{"compound": "LiGdIn", "space_group": "P6₃/mmc, #194", "method": "r2SCAN", "maximum magnetic moment on an individual atom [μB]": 7.40, "saturation magnetization [T]": 1.28, "Fermi-level spin polarization magnitude [%]": 18, "E(lowest non-FM order) − E(FM) [meV per magnetic atom]": 49}
{"compound": "Fe2WO6", "space_group": "Fdd2", "method": "r2SCAN+U", "maximum magnetic moment on an individual atom [μB]": 3.88, "saturation magnetization [T]": 0.00, "E(lowest non-FM order) − E(FM) [meV per magnetic atom]": -25}
{"compound": "MnNiGe", "space_group": "F4̄3m, #216", "method": "PBEsol", "maximum magnetic moment on an individual atom [μB]": 2.87, "saturation magnetization [T]": 0.85, "Fermi-level spin polarization magnitude [%]": 99, "E(lowest non-FM order) − E(FM) [meV per magnetic atom]": 198}
{"compound": "KCrBr3", "space_group": "Pnma", "method": "r2SCAN", "maximum magnetic moment on an individual atom [μB]": 3.59, "saturation magnetization [T]": 0.32, "E(lowest non-FM order) − E(FM) [meV per magnetic atom]": 13}
{"compound": "PbFe2Se4", "space_group": "I4/m", "method": "r2SCAN+rVV10", "maximum magnetic moment on an individual atom [μB]": 3.28, "saturation magnetization [T]": 0.00, "E(lowest non-FM order) − E(FM) [meV per magnetic atom]": -481.4}
{"compound": "La₂NiRuO₆", "space_group": "R3̄, #148", "method": "r2SCAN", "maximum magnetic moment on an individual atom [μB]": 1.59, "saturation magnetization [T]": 0.00}
{"compound": "CuSeO₄ (copper selenate)", "space_group": "P2₁/m, #11", "method": "r2SCAN+rVV10", "maximum magnetic moment on an individual atom [μB]": 0.70, "saturation magnetization [T]": 0.00, "E(lowest non-FM order) − E(FM) [meV per magnetic atom]": -13, "experimental value": "CuSeO4 (Pnma): ordered moment = 0.9 μB (for Cu, 7.2 K)"}
{"compound": "AgIrF₈", "space_group": "P4/nmm, #129", "method": "PBE", "maximum magnetic moment on an individual atom [μB]": 1.14, "saturation magnetization [T]": 0.00, "Fermi-level spin polarization magnitude [%]": 0.0, "E(lowest non-FM order) − E(FM) [meV per magnetic atom]": -3}
{"compound": "Gd₂CuAuGe₂", "space_group": "Pmn2₁, #31", "method": "r2SCAN", "maximum magnetic moment on an individual atom [μB]": 7.08, "saturation magnetization [T]": 0.00, "Fermi-level spin polarization magnitude [%]": 0.0, "E(lowest non-FM order) − E(FM) [meV per magnetic atom]": -1}
{"compound": "VFe₂Co", "space_group": "Fm3̄m, #225", "method": "r2SCAN", "maximum magnetic moment on an individual atom [μB]": 2.87, "saturation magnetization [T]": 1.36, "Fermi-level spin polarization magnitude [%]": 25}
{"compound": "LaTiO₃ (lanthanum titanium trioxide)", "space_group": "Imma, #74", "method": "r2SCAN", "maximum magnetic moment on an individual atom [μB]": 0.62, "saturation magnetization [T]": 0.19, "Fermi-level spin polarization magnitude [%]": 97, "E(lowest non-FM order) − E(FM) [meV per magnetic atom]": 6.6, "experimental value": "LaTiO3 (orthorhombic, Pnma): ordered moment = 0.46 μB (for Ti); LaTiO3 (phase not stated): saturation moment per atom = 0.0014 μB (4.2 K, weak ferromagnet)"}
{"compound": "NiCoFe₄O₈", "space_group": "C2/m, #12", "method": "r2SCAN+U", "maximum magnetic moment on an individual atom [μB]": 3.96, "saturation magnetization [T]": 0.40, "E(lowest non-FM order) − E(FM) [meV per magnetic atom]": -207, "experimental value": "Co0.5Ni0.5Fe2O4 (cubic spinel, Fd-3m): saturation moment per atom = 0.3471 μB (nanostructure, 10 K, vibrating sample magnetometry)"}